DFT results

Formula; Symmetry; Theory; Atomic volume [Å^3/atom]; measured
SnHgCu₂Te₄; Pnma; PBEsol; 29.1; -
Cr₅Mn₂SbO₁₂; P3̄m1; r²SCAN+U; 10.9; -
Zr₂Si₃; Pmma; r2SCAN; 17.1; -
LaTlSe₂; R3̄m; r²SCAN+rVV10; 31.7; -
CuCa₂O₂I₂; P4/mcc; r²SCAN+U+rVV10; 22.3; -
Hf₂Sc₂₀Ba₄Cs₂Ge₆N₁₇; I4/mmm; r2SCAN; 17.8; -
TlSbSi2Se6; P-1; r²SCAN+rVV10; 30.1; -
CsRb5BaBi4Zr4O18; P3m1; r2SCAN; 18.0; -
W₇Si₁₄N₂₈F; P6̄; r2SCAN; 10.8; -
Ag₂Ge₁₃O₂₄; P2₁/c; r2SCAN; 10.4; -
Ir24Ge2O3; P-1; r2SCAN; 14.4; -
Al₂ScGe; I4/mmm; r2SCAN; 17.3; -
YFe2Si3; P-3m1; r2SCAN; 14.4; -
Na8HfO6; R-3; r2SCAN; 12.7; -
Ag₃LiK₂Sb₂S₈; P4̄; r2SCAN; 25.1; -
LuRb₃H₆; P2₁/c; HSE06; 21.8; -
Zr₈Hf₈C₁₂F₉; P3̄m1; r2SCAN; 12.9; -
Ac2NiSi; Amm2; r2SCAN; 27.0; -
SnTaS2; P63/mmc; r²SCAN+rVV10; 20.7; volume 20.49 Å³/atom (diffraction)
PmTl₃Cl₆; P2₁/c; r²SCAN+rVV10; 31.3; -
Al₂TeO₆; Pnma; r2SCAN; 10.5; -
W₃S₇Br₄; P2₁/m; HSE06+D3; 24.4; -
Ba₄Cu₃O₉C; R3m; r²SCAN+U; 14.7; -
AlNi₅P; P4/mmm; r2SCAN; 11.2; -